## CaLaNi2Si4 in Amm2
GGA-PBEsol results
remark: without LO-TO splitting
highest optical phonon frequency at Γ: 400 cm^-1

## Be2SnZn2S5 in Imm2
HISS results
computed min. direct gap: 1.246 eV

## Ca2IrCuN2 in Pmmm
GGA-PBEsol results
remark: without LO-TO splitting
highest optical phonon frequency at Γ: 949 cm^-1

## ordered TiS0.5Se1.5 in P-1
r2SCAN+rVV10 results
remark: without LO-TO splitting
highest optical phonon frequency at Γ: 353 cm^-1

## zinc blende Si0.5Ge0.5 in F-43m, ε_[110] = +1.5%, uniaxial
PET-OMat-S (machine-learned potential) results
direction-averaged lattice contribution to the thermal conductivity at room temperature: 106.0 W/(m·K)
average lattice thermal conductivity of the isotopically pure crystal at room temperature: 149.1 W/(m·K)

## PdNi2InSb in P3m1, under an applied pressure of 10 GPa
AM05 results
mean atomic volume: 15.1 Å³ per atom

## B4CO4 in I-4, under an applied pressure of 5 GPa
r²SCAN results
relative volume variation: -1.804 %

## K2MgGeTe4 in I-42m
HSE results
mean atomic volume: 33.8 Å³ per atom

## RuAl2 in I4/mmm, -2.25% strain along [110], no Poisson relaxation
GAM results
remark: without LO-TO splitting
highest optical phonon frequency at Γ: 469 cm^-1

## Y2ZrAs3 in I4/mmm
GGA-PBEsol results
softest optical mode frequency at q = 0 (negative if unstable): 81.59 cm^-1

## Au2Sn in I4/mmm
r²SCAN results
product of resistivity and electron mean free path along the c direction: 14.83 10⁻¹⁶ Ω m²

## PbSnS2 in P4/mmm
HSE results
remark: without LO-TO splitting
highest optical phonon frequency at Γ: 117 cm^-1

## TaNiGa in P-62m
HSE results
electronic density of states near the Fermi level (within about 0.2 eV): 0.243 states/eV per atom

## ordered Sn0.4Ge0.6 in R-3m
DFT-LDA results
mean atomic volume: 27.1 Å³ per atom

## BaBe2P2 in P-3m1
PET-OMat-S (machine-learned potential) results
elastic constant C44: 42.81 GPa
Poisson's ratio νH in the Hill approximation: 0.217
polycrystalline longitudinal sound velocity: 5.720 km s⁻¹
S-wave velocity of the polycrystalline material: 3.437 km s⁻¹
elastic-constant Debye temperature TD: 424.0 K

## ordered GeS1.5Se0.25Te0.25 in R3m
LAK results
electronic density of states near the Fermi level (within about 0.4 eV): 0.197 states/eV per atom

## ordered In0.25Al0.75As0.5Sb0.5 in Cm
SCAN+rVV10 results
mean atomic volume: 27.1 Å³ per atom

## ordered SnS1.5Te0.5 in Pmn21
r2SCAN+D3(BJ) results
mean atomic volume: 25.9 Å³ per atom

## ScInAl2N4 in C2/m, -1% biaxial strain in the (001) plane
r²SCAN results
longest center-to-vertex distance in the Al coordination polyhedron: 2.103 angstrom
out-of-plane strain normal to (001): 0.744 %

## Ca2PbBr6 in C2/m
DFT-LDA results
remark: doubtful: it includes the strain energy of another functional's geometry
formation energy per atom: -1.95 eV per atom

## face-centered tetragonal indium metal, ε_[001] = +2%, uniaxial
BLYP results
mean atomic volume: 31.8 Å³ per atom
experiment: unstrained In (I4/mmm): volume 26.14 Å³/atom (diffraction)

## SnZnTe2 in R3m
rev-vdW-DF2 results
remark: without LO-TO splitting
highest optical phonon frequency at Γ: 196 cm^-1

## SrCo3Ga2 in P6/mmm
HSE results
electronic density of states near the Fermi level (within about 0.2 eV): 0.206 states/eV per atom
spin polarization ratio near the Fermi energy: 84.90 %
maximum local spin moment: 1.878 μB

## ScCd2 in P6/mmm
BEEF-vdW results
electronic density of states near the Fermi level (within about 0.2 eV): 0.833 states/eV per atom
Fermi velocity averaged over the Fermi surface: 4.525 10⁵ m/s

## Rh2O3(II)-type gallium sesquioxide, ε_biax = +1% in the (010) plane
HSE results
computed bandgap energy: 4.17 eV
experiment: unstrained Ga2O3 (β, monoclinic): band gap 4.6 eV (direct, approximate)

## Ti3Te in Cmcm
OFR2 results
electronic density of states near the Fermi level (within about 0.2 eV): 0.884 states/eV per atom

## K2NaVO8 in I-42m
DD-RSH-CAM results
computed min. direct gap: 6.278 eV

## Al3NP2 in P3m1, under an applied pressure of 20 GPa
HSE results
computed bandgap energy: 0.67 eV

## GaAlNP in Pmc21
GGA-PBEsol results
Voigt–Reuss–Hill shear modulus: 65.85 GPa
Young's modulus (Voigt–Reuss–Hill average): 167.4 GPa
Poisson's ratio νH in the Hill approximation: 0.271
calculated Vickers hardness (empirical relation): 9.944 GPa
polycrystalline longitudinal sound velocity: 7.325 km s⁻¹
S-wave velocity of the polycrystalline material: 4.104 km s⁻¹

## Mg2Pd3Sb in C2/m
DFT-LDA results
electronic density of states near the Fermi level (within about 0.4 eV): 0.343 states/eV per atom

## YAlO3 in Pnma, -0.8% biaxial strain in the (001) plane
PET-MAD-S 1.6 (machine-learned potential) results
total energy per atom referenced to zero strain: 1.543 meV per atom
mean in-plane stress (negative in compression): -3.073 GPa

## ordered In0.2Al0.8P0.2As0.8 in R3m, ε_biax = +2% in the (0001) plane
GFN1-xTB (tight binding) results
total energy per atom referenced to zero strain: 6.214 meV per atom
mean in-plane stress (negative in compression): 2.163 GPa